TiMgSe3 (space group R-3); MS-PBEl; computed energy band gap 0.66 eV
Zn3HgMg2Se6 (space group P3m1), keeping the Mg2HgZn3S6 lattice; N12-SX; computed energy band gap 1.86 eV
rock-salt SrSe (space group Fm-3m); r2SCAN+SOC; computed energy band gap 2.44 eV [measured: optical gap = 3.73 eV (NaCl type, 300 K, absorption edge)]
RbCdPO4 (space group I-4); GW (G₀W₀@r2SCAN); computed energy band gap 6.03 eV
AuCaSrBa2 (space group P4/mmm); HSE06; computed energy band gap 0.00 eV
InAg4 (space group C2/m); LDA; computed energy band gap 0.00 eV
Ti2NiPtGe2 (space group P-4m2); LAK; computed energy band gap 0.49 eV
AlAgSe2 (space group P-4m2), (001) plane strained biaxially by +1.2%; HSE06; computed energy band gap 1.78 eV [measured: unstrained AlAgSe2 (I-42d): band gap = 2.55 eV]